- InGeAsSe (P-3m1, #164): HSE06 theoretical minimum direct band gap 0.86 eV
- K2SiAs2 (Ibam): HSE06 theoretical minimum direct band gap 2.11 eV, ρ 2.85 g/cm^3, energy above the lowest-energy combination of other phases -116 meV per atom
- LiMgAs (F-43m): HSE06 theoretical minimum direct band gap 2.26 eV
- BeSiF6 (R-3): r2SCAN0 theoretical minimum direct band gap 12.87 eV, ρ 3.49 g/cm^3, energy above the lowest-energy combination of other phases 95 meV per atom
- Mn₂GaO₄ (Cm, #8): r²SCAN theoretical minimum direct band gap 0.32 eV
- CoVO₃ (Cc, #9): r2SCAN+U theoretical minimum direct band gap 0.62 eV
- Li₂ZnIn₂S₅ (P-1, #2): r²SCAN theoretical minimum direct band gap 1.28 eV
- double perovskite LiSr₂ReO₆ (I4/m, #87): r²SCAN theoretical minimum direct band gap 2.36 eV
- SiNH (Pca2₁, #29): HSE06 theoretical minimum direct band gap 6.65 eV
- LiNi₅O₅F (P4/mmm, #123): r2SCAN+U theoretical minimum direct band gap 3.70 eV
- mercury(II) bromide iodide (P2₁3, #198): HSE06 theoretical minimum direct band gap 3.12 eV [observed: HgIBr (alloy, Cmc21): band gap = 2.7 eV (approximate absorption edge from UV-vis diffuse reflectance)]
- beryllium hypophosphite (P4₁2₁2, #92): HSE06 theoretical minimum direct band gap 7.52 eV
- strontium aluminate (P2₁, #4): PBE0 theoretical minimum direct band gap 6.76 eV, ρ 3.55 g/cm^3, energy above the lowest-energy combination of other phases -10 meV per atom [observed: band gap = 6.5 eV]
- PtSe₂Br₆ (P-1, #2): HSE06 theoretical minimum direct band gap 2.28 eV
- Ba2(OH)4·3H2O (Pm): HSE06 theoretical minimum direct band gap 6.25 eV
- FeTeSe (Pmn21): HSE06 theoretical minimum direct band gap 1.51 eV
- lithium hexafluorostannate (Immm, #71): PBE theoretical minimum direct band gap 5.43 eV
- LiBe(SO₄)F (Cc, #9): r²SCAN theoretical minimum direct band gap 7.52 eV
- TlYTe₂ (R-3m, #166): HSE06 theoretical minimum direct band gap 1.91 eV
- LuNbN₂ (P6₃/mmc, #194), spin-restricted: r²SCAN theoretical minimum direct band gap 0.34 eV
- BaCoO₂ (P3₁21, #152): r2SCAN+U theoretical minimum direct band gap 1.91 eV
- Ba₃Ge₂O₄Te₃ (R3m, #160): HSEsol theoretical minimum direct band gap 2.38 eV, ρ 5.45 g/cm^3, energy above the lowest-energy combination of other phases -14 meV per atom [observed: band gap = 2.08 eV (trigonal), density = 5.366 g/cm³ (trigonal, calculated from lattice parameters, X-ray)]
- Na2LiBr3 (Cmc21): PBE theoretical minimum direct band gap 3.93 eV
- RhPSe (P213): HSE06 theoretical minimum direct band gap 2.13 eV
- Mg₅ZnBi₃Sb (P3m1, #156): HSE06+D3 theoretical minimum direct band gap 0.78 eV, ρ 6.21 g/cm^3
- KCuMoS₄ (I-4, #82): r²SCAN theoretical minimum direct band gap 1.74 eV
- Mo4Te5Se3 (P3m1): HSE06 theoretical minimum direct band gap 0.35 eV
- AgScSe₂ (P6₃mc, #186): HSE06 theoretical minimum direct band gap 2.43 eV
- CN₂S₂Cl₂ (Cmcm, #63): r2SCAN+D4 theoretical minimum direct band gap 0.99 eV
- ordered In₀.₅Al₀.₅Sb (I-42d, #122): HSE06 theoretical minimum direct band gap 1.24 eV
- Tl₂HgSnTe₄ (I-42m, #121): r²SCAN theoretical minimum direct band gap 0.81 eV
- CsTaS₃ (Cmc2₁, #36): HSE06 theoretical minimum direct band gap 1.15 eV